{"formula": "hexagonal tungsten bronze-type AlF3", "case": "substitutional cadmium impurity at the aluminum site (Cd_Al) (site 1 of 2), 1-in-6 replacement", "xc": "SevenNet-l3i5 (machine-learned potential)", "substitution energy [eV]": 8.0}
{"formula": "CHgOSn", "sg": "R3m", "case": "neutral carbon vacancy (V_C), vs. pure elements, 64 atoms/cell", "xc": "DFT-PBEsol", "remark": "doubtful: it includes the strain energy of another functional's geometry", "formation energy E_f [eV]": 0.3}
{"formula": "CoTiO3", "sg": "R-3", "xc": "PET-OMat-S (machine-learned potential)", "V/N [A^3/atom]": 11, "measured": "volume 10.31 Å³/atom (diffraction)"}
{"formula": "InAlTe3", "sg": "R-3", "case": "Sn substituting for Al, 1 in 6", "xc": "DFT-PBEsol", "density of states within about 0.4 eV of the Fermi energy [states/eV per atom]": 0.165}
{"formula": "MnNi", "sg": "R-3m", "case": "(10-10) slab, 3.5 Å thick", "xc": "DFT (r2SCAN)", "remark": "doubtful", "density of states within about 0.2 eV of the Fermi energy [states/eV per atom]": 1.870}
{"formula": "In", "case": "slab model of the (0001) surface, ~14 Å thick, outermost In replaced by Bi", "xc": "DFT-PBE", "average distance from each atom to its closest neighbor [Å]": 3.353, "vertical distance between the top and bottom atoms [Å]": 11.35, "substituent–host NN distance in the slab [Å]": 3.391}
{"formula": "Al3As6Ga4P", "sg": "R3m", "case": "substitutional germanium impurity at the gallium site (Ge_Ga) (site 1 of 4), 8.33% Ge substitution", "xc": "DFT-PBEsol", "a-axis length [Å]": 4.000, "length of lattice vector c [Å]": 68.27, "average bond length at the dopant site (4 nearest neighbors) [Å]": 2.483, "per-atom volume change ΔV/V_0 [%]": 0.422}
{"formula": "F6NaP", "sg": "Fm-3m", "case": "(001) slab, 3.9 Å thick", "xc": "PBE+D3(BJ)", "remark": "doubtful: it includes the strain energy of another functional's geometry", "surface energy γ [J/m2]": 0.2}
{"formula": "Ag6SbSn", "sg": "Pmm2", "case": "substitutional indium impurity at the tin site (In_Sn), 1-in-4 replacement", "xc": "MACE-MPA-0 (machine-learned potential)", "substitution energy [eV]": -0.1}
{"formula": "O3ZnZr", "sg": "C2/m", "xc": "rigid-ion Morse (force field)", "K_0 [GPa]": 165}
{"formula": "AsBrZn2", "sg": "R3m", "case": "(11-20) slab, 6.1 Å thick", "xc": "WC", "calculated E_gap [eV]": 1.5}
{"formula": "In2PAs", "sg": "Cm", "case": "Se substituting for P, under -1.5% of biaxial strain in the (10-10) plane ({211} on the underlying cubic axes), 25% Se", "xc": "DFT-PBEsol", "a-axis length [Å]": 7.607, "unit-cell parameter b [Å]": 4.167, "length of lattice vector c [Å]": 7.300, "average bond length at the dopant site (4 nearest neighbors) [Å]": 2.710, "per-atom volume change ΔV/V_0 [%]": 2.701}
{"formula": "GeO8SiTh2", "sg": "I-4m2", "xc": "DFT-PBEsol", "effective mass of electrons [m₀]": 0.67}
{"formula": "SrAg5", "sg": "P6/mmm", "xc": "DFT-PBEsol", "V/N [A^3/atom]": 21, "measured": "volume 21.47 Å³/atom (diffraction)"}
{"formula": "La", "case": "slab model of the (0001) surface, ~9 Å thick, outermost La replaced by Y", "xc": "WC", "WF [eV]": 2.4}
{"formula": "Cl8GePb2Sn", "sg": "P2/m", "xc": "optB88-vdW", "V/N [A^3/atom]": 28}
{"formula": "Pt2Sn3", "sg": "P6_3/mmc", "xc": "PW91", "density of states within about 0.2 eV of the Fermi energy [states/eV per atom]": 0.322}
{"formula": "Al2AsGa8P3Sb6", "sg": "P1", "xc": "DFT-PBE", "remark": "doubtful: the gap is so narrow that the bands may be inverted", "effective mass of electrons [m₀]": 0.03}
{"formula": "wurtzite InAs", "sg": "P63mc", "case": "(10-10) surface, 3.7 Å film", "xc": "r²SCAN+rVV10", "ionization potential (IP) [eV]": 5.3, "measured": "InAs (F-43m): ionisation energy 5.3 eV (photoemission threshold)"}
{"formula": "InGa2P3", "sg": "P3m1", "case": "(11-20) surface, 7.9 Å film", "xc": "PBEsol+D3", "electron affinity χ [eV]": 4.1}
{"formula": "O6Pb2TiZr", "sg": "Amm2", "case": "(010) slab, 16.1 Å thick", "xc": "DFT-PBE", "electron affinity χ [eV]": 2.8}
{"formula": "CdTe2Zn", "case": "slab model of the (11-20) surface, ≈9-Å-thick layer, film plane {110} in the underlying cubic frame, outermost Te exchanged for S", "xc": "DFT-PBE", "calculated minimum direct band gap [eV]": 1.341}
{"formula": "PtS2Se2Sn", "sg": "Pm", "case": "two-dimensional (2D) nanosheet, 1 layer thick", "xc": "PBE+D3(BJ)", "remark": "doubtful", "effective mass of electrons [m₀]": 0.47}
{"formula": "hexagonal graphite (C)", "case": "neutral single vacancy (V_C) (site 1 of 2), vs. pure elements, 48 atoms/cell", "xc": "SCC-DFTB+LJ (tight binding)", "remark": "doubtful: it includes the strain energy of another functional's geometry", "formation energy E_f [eV]": 8.3}